MnFe3Co2SnSi (space group P-4m2)
functional: HSE06
remark: doubtful: the cell isn't fully relaxed
density of states within about 0.4 eV of the Fermi level: 0.292 states/eV per atom
spin polarisation near the Fermi level: -24.75 %
largest spin moment on one atom: 3.921 μB

Hf4ZrS8Te2 (space group C2/m), sheet, 2 layers
functional: HSE06+D3
cleavage energy: 0.21 J/m2

(001) LaAgZn2 surface (space group #62), thickness t = 15.3 Å
functional: HSE06
remark: doubtful: it includes the strain energy of another functional's geometry
surface energy: 0.88 J/m2

BaSrSi (space group Pnma)
functional: r²SCAN
lattice constant a: 8.598 Å
lattice constant b: 5.252 Å
lattice constant c: 9.611 Å

(110) Ba2Ti3Se8 surface (space group #12), thickness t = 6.6 Å
functional: HSE06
electron affinity: 3.63 eV

chalcopyrite silver aluminum sulfide, Re_Ag defect, site fraction 1/8
functional: PBEsol+SOC
remark: doubtful: the moment doesn't fit the electron count, so bands are partly filled on this k-mesh
net spin moment of the cell: 1.83 μB
largest spin moment on one atom: 1.076 μB
largest orbital moment on one atom, in size: 0.022 μB

NaAuS2O8 (space group #14)
functional: PBEsol0
calculated widest gap near the Fermi level: 4.421 eV
calculated gap between filled and empty levels: 4.421 eV

(001) Co5Ni2 surface (space group #12), thickness t = 5.4 Å
functional: r²SCAN
work function: 4.29 eV

GaAl6P2As5 (space group #160), neutral V_As defect (site 3 of 5), vs. pure elements, 42 atoms/cell
functional: BEEF-vdW
remark: doubtful: it includes the strain energy of another functional's geometry
formation energy: 3.71 eV

BaInP (space group #129), neutral In_Ba defect, vs. pure elements, 24 atoms/cell
functional: r²SCAN
formation energy: 3.19 eV

(110) U2PtC2 surface (space group #139), thickness t = 9.8 Å
functional: CHGNet 0.3.0 (machine-learned potential)
surface energy: 0.93 J/m2

La4H8Br3Cl (space group #6)
functional: vdW-DF-cx
remark: doubtful: it includes the strain energy of another functional's geometry
energy of mixing from LaH2Br and LaH2Cl in the R-3m structure: 0.675 meV/atom

Pb6S2Te3Se (space group #8)
functional: GGA-PBEsol
mean distance from Te to its 6 nearest neighbours: 3.193 Å
mean distance from Se to its 6 nearest neighbours: 3.078 Å

PtNi2Te3Se2S (space group P1)
functional: MACE-MPA-0 (machine-learned potential)
remark: doubtful: it includes the strain energy of another functional's geometry
energy of mixing from PtNi2Te3Se3 and PtNi2Te3S3 in the R3 structure: 0.139 meV/atom

1T-HfTe2 (space group P-3m1), Y substituting for Hf, 1 in 9
functional: LDA
remark: doubtful
density of states within about 0.4 eV of the Fermi level: 0.238 states/eV per atom

NbRu3Ge2 (space group P4/mmm), (110) surface, 8.5 Å film
functional: r²SCAN+D3(BJ)+SOC
calculated band gap: 0.00 eV

Ni4Cu4Zn (space group #139)
functional: GGA-PBEsol
volume: 11.0 Å³/atom

(10-10) strontium telluride surface (space group #194), thickness t = 4.0 Å
functional: evGW0@PBEsol
calculated band gap: 4.10 eV
experimental value: bulk SrTe (Fm-3m): smallest direct gap = 3.6 eV (optical spectroscopy)

ordered Cd0.2Hg0.8Se0.4Te0.6 (space group #22), Sb_Te defect (next to 4 Hg), site fraction 1/9
functional: r²SCAN
substitution energy: 1.09 eV

(001) Rb2MoO2S2 surface (space group #15), thickness t = 12.7 Å
functional: LDA
remark: doubtful: it includes the strain energy of another functional's geometry
surface energy: 0.21 J/m2

(110) iron(II) fluoride surface (space group #12), thickness t = 9.2 Å
functional: HSE06
remark: not the ground state
calculated band gap: 2.62 eV

Ti3Nb3Ir2 (space group #155), neutral Nb_Ir defect, vs. pure elements, 32 atoms/cell
functional: PET-OMat-S (machine-learned potential)
formation energy: 2.60 eV

BaAg2InSn (space group #44)
functional: PET-MAD-S 1.6 (machine-learned potential)
lowest optical phonon at the zone centre (negative if imaginary): 43.79 cm⁻¹

V4Rh4Co (space group #139)
functional: HSE06
density of states within about 0.2 eV of the Fermi level: 0.617 states/eV per atom